1. Gd2ZrO5 (Cmcm): r²SCAN incompressibility 145 GPa
2. BaHfSi3O9 (P-6c2): r²SCAN incompressibility 112 GPa
3. Cr5Se8 (C2/m, no. 12): r²SCAN incompressibility 58 GPa
4. SrZn5 (P6/mmm, no. 191): r²SCAN incompressibility 65 GPa
5. C12H5N18 (P-1, no. 2): r2SCAN+rVV10 incompressibility 31 GPa
6. ScHfN2 (R-3m, no. 166): r²SCAN incompressibility 244 GPa
7. m-LaNbO4: r²SCAN incompressibility 103 GPa [lab value: bulk modulus = 111 GPa (high-pressure study to 3.3 GPa)]
8. Mg2IrAl (P63/mmc): r²SCAN incompressibility 103 GPa
9. alpha-LiIO3: r²SCAN incompressibility 36 GPa [lab value: bulk modulus = 33.5 GPa]
10. KIr2Sb2 (I4/mmm, no. 139): r2SCAN+rVV10 incompressibility 51 GPa
11. CaRhGe (P4/nmm, no. 129): r²SCAN incompressibility 75 GPa
12. Y2HfN3 (Immm, no. 71): r²SCAN incompressibility 203 GPa